DFT results

Q: What does r²SCAN give for cubic Ag7Cu (space group Fm-3m, No. 225)?
A: The density is 10.21 g/cm³, the mean distance to the nearest neighbour is 2.866 Å, the lattice constant a is 8.107 Å and the mean distance from the Ag site to its 12 nearest neighbours is 2.866 Å.

Experiment gives SnSe (Pnma) a bulk modulus of 31 GPa (isothermal).
Task: estimate the LDA result for orthorhombic tin(II) selenide (space group Pnma, No. 62).
Answer: bulk modulus 41 GPa

Q: What does LDA give for Ni4Sn3Sb (space group C2/c)?
A: The density of states within about 0.4 eV of the Fermi level is 0.490 states/eV per atom.

In experiments on unstrained Si (diamond structure, Fd-3m), the smallest direct gap is 3.35 eV (at Gamma point).
Q: What does GGA-PBEsol give for hexagonal diamond Si (space group P63/mmc) (+2.25% shear strain between [11-20] and [0001])?
A: The calculated smallest direct gap is 0.940 eV.

Q: What does HSE give for tetragonal Y2HgAl (space group P4/mmm, No. 123) (remark: doubtful: it includes the strain energy of another functional's geometry)?
A: The formation energy is -0.56 eV per atom.

Q: What does MACE-MPA-0 (machine-learned potential) give for monoclinic CaTiAs2O8 (space group C2/m, No. 12)?
A: The formation energy is -2.21 eV per atom.

Q: What does GLLB-SC give for monoclinic AsS3F (space group Pc, No. 7)?
A: The calculated smallest direct gap is 2.904 eV.

Q: What does PBEsol+D3(BJ) give for HgAl2Po4 (space group I-4)?
A: The mean electron effective mass is 0.04 electron masses.

Task: estimate the r²SCAN result for orthorhombic Mg2PAs3 (space group Cmc21, No. 36).
Answer: density 3.466 g/cm³, mean distance to the nearest neighbour 2.385 Å, lattice constant a 12.43 Å, lattice constant b 7.156 Å, lattice constant c 6.558 Å and mean distance from the As site to its first shell of neighbours 2.314 Å

Q: What does GGA-PBEsol give for monoclinic K7Ag5Sb4O16 (space group P2, No. 3)?
A: The calculated band gap is 1.06 eV.

Q: What does GGA-PBEsol give for orthorhombic PbSn2S3 (space group Immm, No. 71)?
A: The volume is 24.3 Å³ per atom.

Q: What does mTASK give for hexagonal Ag6InSn (space group P-6m2, No. 187)?
A: The reflectance at 589 nm is 77.61 %, the refractive index at 589 nm is 1.533, the extinction coefficient at 589 nm is 4.580, the refractive index at 193 nm is 0.922 and the extinction coefficient at 193 nm is 1.526.

Task: estimate the r²SCAN+D3(BJ) result for tetragonal BIT (space group I4/mmm, No. 139).
Answer: hole mass (harmonic mean over directions) 1.506 m_e

Task: estimate the r²SCAN result for rhombohedral Mg2AlBiO6 (space group R3, No. 146) (+0.8% (0001) biaxial strain).
Answer: energy relative to the unstrained cell 1.245 meV/atom and mean in-plane stress, positive in tension 2.886 GPa

Task: estimate the GGA-PBEsol result for monoclinic TaMo2W3Al2 (space group C2, No. 5) (-1.5% (001) biaxial strain).
Answer: density of states within about 0.2 eV of the Fermi level 0.290 states/eV per atom, energy relative to the unstrained cell 12.39 meV/atom and mean in-plane stress, positive in tension -8.702 GPa

Task: estimate the MACE-MPA-0 (machine-learned potential) result for tetragonal Ni4GeSi3 (space group P4mm, No. 99).
Answer: bulk modulus 174 GPa

Q: What does r²SCAN+D3(BJ) give for trigonal ScAl2B5N8 (space group P3m1, No. 156)?
A: The density of states within about 0.4 eV of the Fermi level is 0.086 states/eV per atom.

Task: estimate the HSE06+D3 result for C4H6N4O3S2 (space group P-1) (at 1 GPa) (remark: doubtful).
Answer: hole mass (harmonic mean over directions) 6.508 m_e

Q: What does r²SCAN-L give for cubic LiZrCoSi (space group F-43m, No. 216) (at the lattice parameters of LiZrIrSi)?
A: The net magnetic moment is 0.00 μB per atom.

Task: estimate the r²SCAN result for Hf4Ru3Zn (space group P4/mmm) (at 4 GPa).
Answer: lattice constant a 3.215 Å, lattice constant c 12.93 Å, density 13.45 g/cm³, mean distance to the nearest neighbour 2.780 Å, shortest distance from Ru to its first shell of neighbours 2.771 Å and longest distance from Ru to its first shell of neighbours 2.792 Å

Q: What does r²SCAN give for orthorhombic MgZn5S6 (space group C222, No. 21) (under uniaxial strain of -3% in the [001] direction)?
A: The volume is 19.9 Å³ per atom.

Q: What does MACE-MPA-0 (machine-learned potential) give for In7NAs3P3 (space group R3m)?
A: The lowest optical phonon at the zone centre (negative if imaginary) is 25.45 cm⁻¹.

Q: What does GGA-PBEsol give for tetragonal BeFeSi (space group I4mm, No. 107) (remark: without LO-TO splitting)?
A: The highest zone-center phonon frequency is 621 cm⁻¹.

Q: What does r²SCAN give for monoclinic CoPd4In3 (space group P2/m, No. 10) (+1.6% (001) biaxial strain)?
A: The volume is 16.7 Å³ per atom.